First-principles data

* LiTl3Mo2O8 (P63mc): DFT (r2SCAN) bulk over shear modulus 3.86, longitudinal sound speed 2.76 km/s, transverse sound speed 1.21 km/s, mean sound speed 1.37 km/s, Debye temperature 156 K, minimum lattice thermal conductivity 0.43 W/(m K)
* V12AuGa3 (Pmmm): DFT (r2SCAN) (remark: metallic, and in good metals electrons carry most of the heat) bulk over shear modulus 1.83, longitudinal sound speed 5.66 km/s, transverse sound speed 3.18 km/s, mean sound speed 3.54 km/s, Debye temperature 437 K, minimum lattice thermal conductivity 1.2 W/(m K)
* Zn3N2 (Ia-3): DFT (r2SCAN) bulk over shear modulus 2.32, longitudinal sound speed 6.07 km/s, transverse sound speed 3.18 km/s, mean sound speed 3.55 km/s, Debye temperature 469 K, minimum lattice thermal conductivity 1.4 W/(m K)
* C2H6O6P2Pu (No. 14): r²SCAN+rVV10 bulk over shear modulus 2.03, longitudinal sound speed 3.02 km/s, transverse sound speed 1.64 km/s, mean sound speed 1.83 km/s, Debye temperature 242 K, minimum lattice thermal conductivity 0.69 W/(m K)
* Ba2AlSb2 (No. 72): r²SCAN+rVV10 (remark: metallic, and in good metals electrons carry most of the heat) bulk over shear modulus 2.12, longitudinal sound speed 3.35 km/s, transverse sound speed 1.81 km/s, mean sound speed 2.02 km/s, Debye temperature 181 K, minimum lattice thermal conductivity 0.35 W/(m K)
* AgNi2TeO6 (No. 1): r²SCAN+U bulk over shear modulus 2.83, longitudinal sound speed 5.87 km/s, transverse sound speed 2.88 km/s, mean sound speed 3.23 km/s, Debye temperature 428 K, minimum lattice thermal conductivity 1.3 W/(m K)
* Ti6FeSi2 (P-62m): DFT (r2SCAN) (remark: metallic, and in good metals electrons carry most of the heat) bulk over shear modulus 1.69, longitudinal sound speed 7.33 km/s, transverse sound speed 4.22 km/s, mean sound speed 4.69 km/s, Debye temperature 564 K, minimum lattice thermal conductivity 1.4 W/(m K)
* BaMn3Fe3O11 (No. 63): r²SCAN+U bulk over shear modulus 2.03, longitudinal sound speed 7.30 km/s, transverse sound speed 3.98 km/s, mean sound speed 4.44 km/s, Debye temperature 598 K, minimum lattice thermal conductivity 1.7 W/(m K)
* Ta2Cr3Ga (No. 166): DFT (r2SCAN) (remark: metallic, and in good metals electrons carry most of the heat) bulk over shear modulus 2.31, longitudinal sound speed 5.63 km/s, transverse sound speed 2.95 km/s, mean sound speed 3.30 km/s, Debye temperature 408 K, minimum lattice thermal conductivity 1.1 W/(m K)
* Y6As2TeS3 (C2/m): DFT (r2SCAN) (remark: metallic, and in good metals electrons carry most of the heat) bulk over shear modulus 1.60, longitudinal sound speed 5.40 km/s, transverse sound speed 3.15 km/s, mean sound speed 3.50 km/s, Debye temperature 363 K, minimum lattice thermal conductivity 0.79 W/(m K)
* LiCaAlN2 (No. 14): DFT (r2SCAN) bulk over shear modulus 1.22, longitudinal sound speed 9.11 km/s, transverse sound speed 5.70 km/s, mean sound speed 6.28 km/s, Debye temperature 831 K, minimum lattice thermal conductivity 2.3 W/(m K)
* SrIrSi3 (I4mm): DFT (r2SCAN) (remark: metallic, and in good metals electrons carry most of the heat) bulk over shear modulus 1.97, longitudinal sound speed 5.33 km/s, transverse sound speed 2.93 km/s, mean sound speed 3.27 km/s, Debye temperature 370 K, minimum lattice thermal conductivity 0.90 W/(m K)
* Nb6PdSn (No. 65): DFT (r2SCAN) (remark: metallic, and in good metals electrons carry most of the heat) bulk over shear modulus 3.00, longitudinal sound speed 5.34 km/s, transverse sound speed 2.56 km/s, mean sound speed 2.88 km/s, Debye temperature 328 K, minimum lattice thermal conductivity 0.85 W/(m K)
* Pd4Cu5B (No. 12): DFT (r2SCAN) (remark: metallic, and in good metals electrons carry most of the heat) bulk over shear modulus 5.20, longitudinal sound speed 4.59 km/s, transverse sound speed 1.79 km/s, mean sound speed 2.03 km/s, Debye temperature 259 K, minimum lattice thermal conductivity 0.84 W/(m K)
* Ba5Sb3F (I4/mcm): r²SCAN+rVV10 bulk over shear modulus 1.55, longitudinal sound speed 3.25 km/s, transverse sound speed 1.92 km/s, mean sound speed 2.12 km/s, Debye temperature 188 K, minimum lattice thermal conductivity 0.35 W/(m K)
* La2MoO6 (No. 142): DFT (r2SCAN) bulk over shear modulus 2.17, longitudinal sound speed 5.40 km/s, transverse sound speed 2.89 km/s, mean sound speed 3.22 km/s, Debye temperature 389 K, minimum lattice thermal conductivity 1.0 W/(m K)
* K2O2 (No. 64): DFT (r2SCAN) bulk over shear modulus 2.27, longitudinal sound speed 4.93 km/s, transverse sound speed 2.60 km/s, mean sound speed 2.91 km/s, Debye temperature 325 K, minimum lattice thermal conductivity 0.80 W/(m K)
* RhGeTe (No. 14): DFT (r2SCAN) bulk over shear modulus 1.60, longitudinal sound speed 5.08 km/s, transverse sound speed 2.97 km/s, mean sound speed 3.29 km/s, Debye temperature 360 K, minimum lattice thermal conductivity 0.83 W/(m K)
* Sc6MnP2 (P-62m): DFT (r2SCAN) (remark: metallic, and in good metals electrons carry most of the heat) bulk over shear modulus 1.51, longitudinal sound speed 6.38 km/s, transverse sound speed 3.78 km/s, mean sound speed 4.19 km/s, Debye temperature 463 K, minimum lattice thermal conductivity 1.1 W/(m K)
* CaBi2O(BO3)2 (No. 62): r²SCAN+rVV10 bulk over shear modulus 1.82, longitudinal sound speed 4.03 km/s, transverse sound speed 2.27 km/s, mean sound speed 2.53 km/s, Debye temperature 324 K, minimum lattice thermal conductivity 0.88 W/(m K)
* CaCuP2O7 (P21/c): DFT (r2SCAN) bulk over shear modulus 1.76, longitudinal sound speed 6.09 km/s, transverse sound speed 3.46 km/s, mean sound speed 3.85 km/s, Debye temperature 504 K, minimum lattice thermal conductivity 1.4 W/(m K)
* Sr3IrZn3 (C2/m): DFT (r2SCAN) (remark: metallic, and in good metals electrons carry most of the heat) bulk over shear modulus 2.20, longitudinal sound speed 3.17 km/s, transverse sound speed 1.69 km/s, mean sound speed 1.89 km/s, Debye temperature 187 K, minimum lattice thermal conductivity 0.40 W/(m K)
* Sr2Pd4As3P (No. 115): DFT (r2SCAN) (remark: metallic, and in good metals electrons carry most of the heat) bulk over shear modulus 3.07, longitudinal sound speed 4.39 km/s, transverse sound speed 2.09 km/s, mean sound speed 2.35 km/s, Debye temperature 260 K, minimum lattice thermal conductivity 0.66 W/(m K)
* ceria (CeO2): DFT (r2SCAN) bulk over shear modulus 2.45, longitudinal sound speed 6.45 km/s, transverse sound speed 3.32 km/s, mean sound speed 3.71 km/s, Debye temperature 465 K, minimum lattice thermal conductivity 1.3 W/(m K) [experiment: longitudinal speed of sound 6.357 km/s (cubic fluorite, ceramic, ultrasonic time of flight in Paris-Edinburgh press), transverse speed of sound 3.39 km/s (cubic fluorite, ceramic, ultrasonic time of flight in Paris-Edinburgh press), Debye temperature 455 K (polycrystal, calorimetric, T^3 term of the heat capacity below 10 K)]
* YAg7Al5 (No. 44): DFT (r2SCAN) (remark: metallic, and in good metals electrons carry most of the heat) bulk over shear modulus 2.33, longitudinal sound speed 4.70 km/s, transverse sound speed 2.46 km/s, mean sound speed 2.75 km/s, Debye temperature 316 K, minimum lattice thermal conductivity 0.80 W/(m K)
* FeCoB (No. 62): DFT (r2SCAN) (remark: metallic, and in good metals electrons carry most of the heat) bulk over shear modulus 1.84, longitudinal sound speed 7.42 km/s, transverse sound speed 4.16 km/s, mean sound speed 4.63 km/s, Debye temperature 662 K, minimum lattice thermal conductivity 2.0 W/(m K)
* Ge2TeSe (No. 160): r²SCAN+rVV10 bulk over shear modulus 1.98, longitudinal sound speed 3.07 km/s, transverse sound speed 1.69 km/s, mean sound speed 1.88 km/s, Debye temperature 187 K, minimum lattice thermal conductivity 0.40 W/(m K)
* MnHfO4 (P2/c): r²SCAN+U bulk over shear modulus 2.11, longitudinal sound speed 5.91 km/s, transverse sound speed 3.19 km/s, mean sound speed 3.56 km/s, Debye temperature 488 K, minimum lattice thermal conductivity 1.4 W/(m K)
* Hf3Ir2Zn3 (No. 189): DFT (r2SCAN) (remark: metallic, and in good metals electrons carry most of the heat) bulk over shear modulus 3.12, longitudinal sound speed 3.91 km/s, transverse sound speed 1.85 km/s, mean sound speed 2.08 km/s, Debye temperature 238 K, minimum lattice thermal conductivity 0.62 W/(m K)
* Sr3MgGe2 (No. 72): DFT (r2SCAN) bulk over shear modulus 1.67, longitudinal sound speed 3.80 km/s, transverse sound speed 2.19 km/s, mean sound speed 2.43 km/s, Debye temperature 230 K, minimum lattice thermal conductivity 0.46 W/(m K)
* Sr2MgZn3Al4 (No. 115): DFT (r2SCAN) (remark: metallic, and in good metals electrons carry most of the heat) bulk over shear modulus 1.59, longitudinal sound speed 5.07 km/s, transverse sound speed 2.96 km/s, mean sound speed 3.29 km/s, Debye temperature 351 K, minimum lattice thermal conductivity 0.79 W/(m K)
* BiTe2Br4 (No. 2): r²SCAN+rVV10 bulk over shear modulus 3.32, longitudinal sound speed 2.13 km/s, transverse sound speed 0.99 km/s, mean sound speed 1.11 km/s, Debye temperature 101 K, minimum lattice thermal conductivity 0.21 W/(m K)